Calculated properties

Experimentally, ScB2 (P6/mmm) has a volume of 10.08 Å³/atom (diffraction). At the LDA level, AlB2-type ScB2 shows a volume per atom of 9.5 Å3/atom.
According to PET-MAD-S 1.6 (machine-learned potential), ScCdInO4 (space group R3m, no. 160) (under 6 GPa) has a volume per atom of 13.2 Å3/atom.
At the PBE+U level, Be3Mn5Co4O16 (space group C2, no. 5) shows a volume per atom of 9.4 Å3/atom.
According to GGA-PBEsol, Y2Se2HI (space group Pmm2, no. 25) (biaxial ε∥ = -3%, (010) plane) has a volume per atom of 22.1 Å3/atom.
According to GGA-PBE, Mg2CdZnO4 (space group P4/mmm) (-1% biaxial strain in the (110) plane) has a volume per atom of 11.0 Å3/atom.
At the PET-OMat-S (machine-learned potential) level, Hf2Zr2CN3 (space group R3m, no. 160) shows a volume per atom of 12.1 Å3/atom.
At the GGA-PBEsol level, In3GaAl2N6 (space group P3m1) shows a volume per atom of 13.1 Å3/atom.
At the GFN1-xTB (tight binding) level, LiHgC12 (space group P6/mmm) (remark: doubtful: it relaxed to a cell whose proportions differ from the given one's by over 8%) shows a volume per atom of 12.4 Å3/atom.